- Ga₃Al₂As₅ (I4̄m2, #119): r²SCAN volume 22.8 Å³ per atom
- Zn₂Sn₂As₃Sb (P1, #1): SevenNet-0 (machine-learned potential) volume 27.7 Å³ per atom
- V₂PdAg (C2/m, #12): MACE-MPA-0 (machine-learned potential) volume 14.9 Å³ per atom
- L12 ScRh₃: PET-OMAD-S (machine-learned potential) volume 14.5 Å³ per atom; vs experimental value: volume 14.93 Å³/atom (diffraction)
- CuInSe₂ (I4̄2m, #121): MS2 volume 26.0 Å³ per atom; vs experimental value: CuInSe2 (I-42d): volume 24.26 Å³/atom (diffraction)
- NbW₃Co₈ (P4̄m2, #115): r²SCAN volume 12.5 Å³ per atom
- CdZn₄Se₃Te₂ (Imm2, #44): PET-OMat-S (machine-learned potential) volume 27.1 Å³ per atom
- Ca₂AsI (R3̄m, #166): r²SCAN volume 31.0 Å³ per atom; vs experimental value: volume 31.10 Å³/atom (diffraction)
- Nb₄Ru₅Ir (P1̄, #2): PET-OMAD-S (machine-learned potential) volume 15.2 Å³ per atom
- Y2VAsO8 (I-4): vdW-DF3-opt2 volume 11.8 Å³ per atom
- Hf₂TaS₃Se₃ (R3, #146): rVV10 volume 23.1 Å³ per atom
- PdAg₄Sn (C2/m, #12): r²SCAN volume 17.7 Å³ per atom
- Ga₃Al₂N₂Sb₃ (Cm, #8): r²SCAN volume 20.1 Å³ per atom
- BaGaAlTe₄ (P4/nbm, #125): GGA-PBEsol volume 33.7 Å³ per atom
- Pd₈Sn₃ (C2/m, #12): HSE volume 16.2 Å³ per atom
- Ba₈Au₂P₂TeSeS₂ (Pm, #6): r²SCAN volume 36.7 Å³ per atom
- Ba₂In₂O₅ (C2/m, #12): r²SCAN+D3(BJ)-ATM volume 17.0 Å³ per atom; vs experimental value: Ba2In2O5 (Ima2): volume 16.97 Å³/atom (diffraction)
- Hf₂Zr₃S₇Se₃ (Cm, #8): SevenNet-0+D3(BJ) (machine-learned potential) volume 22.3 Å³ per atom
- Mg3Sc2Co2 (P2/m): r²SCAN+rVV10 volume 18.9 Å³ per atom
- YPd₂Sb (P6₃/mmc, #194): SevenNet-0 (machine-learned potential) volume 20.7 Å³ per atom
- B1 NaBr: r²SCAN (remark: doubtful: the differences between the cells may be largely numerical noise or rounding) volume 26.2 Å³ per atom; vs experimental value: volume 26.64 Å³/atom (diffraction)
- Cd₃AlGa₂Bi₃Te₃ (Cm, #8): r²SCAN volume 33.6 Å³ per atom
- LiScRu2O6 (Pmc21): r²SCAN volume 10.0 Å³ per atom
- Cu₃AgNb₄O₁₂ (P1, #1): GGA-PBEsol volume 11.1 Å³ per atom
- orthorhombic SrSnO3 (Pnma): rigid-ion Morse (force field) volume 13.4 Å³ per atom; vs experimental value: volume 13.13 Å³/atom (diffraction)
- AgHg₂AlTe₄ (I4̄2m, #121): GGA-PBEsol volume 32.2 Å³ per atom
- WMoSn (I4/mmm, #139): r²SCAN+rVV10 volume 18.5 Å³ per atom
- HPN2 (P212121): PET-OMat-S (machine-learned potential) volume 10.0 Å³ per atom
- MgZr₃Ir₂NiAl₂ (Amm2, #38): GGA-PBEsol volume 16.9 Å³ per atom
- ZrW2O8 (C2/c): PET-MAD-S 1.6 (machine-learned potential) volume 12.8 Å³ per atom; vs experimental value: ZrW2O8 (P213): volume 17.44 Å³/atom (diffraction)
- Pb₄SO₇ (R3, #146): r²SCAN volume 14.0 Å³ per atom
- Ge (C2/m): GGA-PBEsol volume 19.0 Å³ per atom; vs experimental value: Ge (Fd-3m): volume 22.63 Å³/atom (diffraction)